| formula | symmetry | system | method | remark | result | measured |
|---|---|---|---|---|---|---|
| Li2Mg2S3 | R-3m | - | r²SCAN+rVV10 | - | volume 16.3 Å³/atom | - |
| Cs3Al3OSe4S | P21/c | - | DFT-r2SCAN | - | energy of formation -1.61 eV/atom | - |
| 2H-BaCoO3 | P63/mmc | - | DFT-r2SCAN | - | bulk modulus 101 GPa | - |
| sulvanite-type Cu3VTe4 | - | temperature: 300, carriers: electrons, doping: 19 | DFT-r2SCAN | - | ratio of the best axis's peak power factor with electrons at 300 K by AMSET to the worst axis's at that doping 1.0; peak figure of merit with electrons at 300 K for an assumed lattice 0.82; electrons' deformation potential 1.2 eV; electronic permittivity, as AMSET was given it 10.7 | - |
| Be2SiSe4 | I-4 | - | DFT-r2SCAN | - | shear modulus 42 GPa; Young's modulus 103 GPa | - |
| TiOSe | I4/m | (130) facet | r²SCAN+rVV10 | - | surface energy 0.50 J/m2 | - |
| beta′-MoO3 | P21/c | - | DFT-r2SCAN | - | energy of formation -2.07 eV/atom | MoO3 (molybdite, Pnma): formation enthalpy = -745.2 kJ/mol (298 K) |
| TaWCN | Pmm2 | - | DFT-r2SCAN | - | phonon-limited resistivity at 300 K 23.1 μΩ cm | - |
| perovskite LaTiO3 | Pnma | u: 7.0, double counting: following, bands: r2scan, kelvin: 600, wavelength: 633 | r²SCAN+DMFT at 600 K with U = 7 eV and no U on the anions, paramagnetic, from the conductivity under 0.5 eV | as a metal, which may be false | plasma energy of the conductivity under 0.5 eV by DMFT 1.73 eV | - |
| RbCrN2 (rubidium chromium nitride) | Fd-3m | - | DFT-r2SCAN | - | energy of formation -0.56 eV/atom | - |
| MgZn5Be4S10 (magnesium zinc beryllium sulfide) | Cm | bands: hse06, direction: fastest, kelvin: 300, field: 100, length: 50 | ensemble Monte Carlo (on r²SCAN's valleys corrected by HSE06) | - | electron mobility along the field by Monte Carlo 250 cm²/(V s) | - |
| ScGaO3 | I-4m2 | - | DFT-r2SCAN | - | energy of formation -2.89 eV/atom | - |
| LaAcO2Te | Cmcm | - | r²SCAN+rVV10 | - | volume 23.3 Å³/atom | - |
| W2SiTeSe5 | P2 | - | r²SCAN+rVV10 | - | energy of formation -0.45 eV/atom | - |
| Zr4BeSiB6 | Pmm2 | - | DFT-r2SCAN | - | net moment 0.00 μB/atom | - |
| Sc2TeS2 | Immm | temperature: 300 | r²SCAN+rVV10 | - | lattice thermal conductivity along c at 300 K by the Boltzmann equation in r2SCAN 4.56 W/(m K) | - |
| SrMn(CO3)2 | P-31c | - | r²SCAN+U | - | energy of formation -2.18 eV/atom | - |
| Zr2TiO3 (zirconium titanium oxide) | P-6 | - | DFT-r2SCAN | - | density 6.44 g/cm³; energy above competing phases 54 meV/atom; cohesive energy 6.93 eV/atom; states at Fermi level 0.05 per eV per atom | - |
| LaAsO | Cmcm | - | DFT-PBEsol | - | energy of formation -2.34 eV/atom | - |
| K2ZnSb (potassium zinc antimonide) | R3m | - | DFT-r2SCAN | - | net moment 0.00 μB/atom | - |
| Si2BO4N | P63/m | (10-10) facet | r²SCAN+rVV10 | - | surface energy 1.19 J/m2 | - |
| As4S3 | R3m | - | DFT-HSE06 | - | calculated least direct gap 3.07 eV | - |
| zircon-type NdPO4 | - | - | r²SCAN+rVV10 | - | bulk modulus 144 GPa | NdPO4 (P21/c): bulk modulus = 127 GPa (polycrystal) |
| Hf4Ti2RhIr5Bi2Sb4 | P-4m2 | - | DFT-r2SCAN | - | energy of formation -0.89 eV/atom | - |
| Mn5SiB2 | I4/mcm | (112) facet | DFT-r2SCAN | - | surface energy 2.24 J/m2 | - |
| Dy2MgTiO6 (dysprosium magnesium titanium oxide) | P21/c | gap: G0W0 | the Bethe-Salpeter equation (on r²SCAN's bands, from G0W0's gap) | 4f levels left out | calculated photon energy of the first bright exciton (counted from G0W0's gap) 4.83 eV | - |
| BaLaAg2O4 | P4/mmm | - | DFT-r2SCAN | - | least plasma energy over polarisations 0.13 eV; ratio of the second-greatest to the greatest of the three principal plasma energies 1; share of sunlight that a flat surface absorbs 60 %; transmittance of daylight through a film 10 nm thick 91 %; plasmonic quality −ε1/ε2 at 633 nm 0.00; reflectance at 633 nm 7 % | - |
| Fe10Co3Si11 (iron cobalt silicide) | P3 | - | DFT-r2SCAN | - | energy of formation -0.29 eV/atom | - |
| TiTaN3 (titanium tantalum nitride) | R-3 | - | DFT-r2SCAN | - | bulk modulus 267 GPa | - |
| FePdSi (iron palladium silicide) | P-62m | - | DFT-r2SCAN | - | net moment 0.00 μB/atom | - |
| La2ScGaO6 (lanthanum scandium gallium oxide) | P21/c | - | DFT-HSE06 | - | calculated least direct gap 6.15 eV; calculated band gap with spin-orbit coupling 6.15 eV; density 6.48 g/cm³; energy above competing phases 30 meV/atom | - |
| TlVCl6 (thallium vanadium chloride) | C2/c | - | r²SCAN+rVV10 | - | net moment 0.00 μB/atom | - |